Simulation summary

* PPd₅ (Cmme): r2SCAN density ρ 10.51 g cm⁻³, ⟨dNN⟩ 2.509 angstrom, cell parameter a 5.652 angstrom, cell length b 7.308 angstrom, unit-cell parameter c 8.616 angstrom, average nearest-neighbor distance at the 12-coordinate P site 2.780 angstrom
* AgPt₅ (P4/mmm): r2SCAN density ρ 19.25 g cm⁻³, ⟨dNN⟩ 2.780 angstrom, cell parameter a 2.781 angstrom, unit-cell parameter c 12.08 angstrom, average nearest-neighbor distance at the 12-coordinate Ag site 2.850 angstrom
* Sn5Se4Te (I4/mmm): r2SCAN density ρ 6.077 g cm⁻³, ⟨dNN⟩ 3.005 angstrom, cell parameter a 4.315 angstrom, unit-cell parameter c 30.44 angstrom, average nearest-neighbor distance at the 6-coordinate Sn site 3.049 angstrom
* AlLiSe₄Sn (I4̄): HSE06 density ρ 4.138 g cm⁻³, ⟨dNN⟩ 2.443 angstrom, cell parameter a 5.926 angstrom, unit-cell parameter c 10.71 angstrom, average nearest-neighbor distance at the 4-coordinate Li site 2.582 angstrom
* Co₃Ge₂S₂ (R3̄m): PBEsol density ρ 6.923 g cm⁻³, ⟨dNN⟩ 2.244 angstrom, cell parameter a 5.107 angstrom, unit-cell parameter c 12.30 angstrom, average distance from the Ge site to its first coordination shell 2.544 angstrom
* Cd₂SrTe₄Y (Imma), Imma site ordering, fraction of unlike pairs = 46%: r2SCAN density ρ 5.884 g cm⁻³, ⟨dNN⟩ 3.125 angstrom, cell parameter a 8.810 angstrom, cell length b 9.131 angstrom, unit-cell parameter c 12.79 angstrom
* lead telluride (P6₃/mmc): PBEsol density ρ 6.700 g cm⁻³, ⟨dNN⟩ 3.137 angstrom, cell parameter a 5.433 angstrom, unit-cell parameter c 6.492 angstrom, average nearest-neighbor distance at the 4-coordinate Pb site 3.164 angstrom [expt.: PbTe (cubic, Fm-3m): density 8.164 g/cm³ (298 K)]
* Pd₃Pt₃W₂ (C222): r2SCAN density ρ 17.57 g cm⁻³, ⟨dNN⟩ 2.736 angstrom, cell parameter a 5.481 angstrom, cell length b 7.995 angstrom, unit-cell parameter c 5.488 angstrom, average nearest-neighbor distance at the 12-coordinate W site 2.771 angstrom
* BaCa2Ga4 (Immm): PBEsol density ρ 4.390 g cm⁻³, ⟨dNN⟩ 2.842 angstrom, cell parameter a 4.271 angstrom, cell length b 4.718 angstrom, unit-cell parameter c 18.64 angstrom, average nearest-neighbor distance at the 12-coordinate Ba site 3.477 angstrom
* Au₅Li (P6̄2m): PBEsol density ρ 16.70 g cm⁻³, ⟨dNN⟩ 2.829 angstrom, cell parameter a 4.919 angstrom, unit-cell parameter c 4.705 angstrom, average nearest-neighbor distance at the 12-coordinate Li site 2.850 angstrom
* 1T-tin diselenide (P3̄m1): PBEsol density ρ 5.943 g cm⁻³, ⟨dNN⟩ 2.714 angstrom, cell parameter a 3.814 angstrom, unit-cell parameter c 6.134 angstrom, average nearest-neighbor distance at the 6-coordinate Sn site 2.714 angstrom [expt.: density 6.01 g/cm³ (trigonal), a = 3.83 Å (CdI2-type layered, single crystal, HRTEM)]
* F₆InV (Fm3̄m): r2SCAN density ρ 3.612 g cm⁻³, ⟨dNN⟩ 1.953 angstrom, cell parameter a 8.013 angstrom, average nearest-neighbor distance at the 6-coordinate In site 2.070 angstrom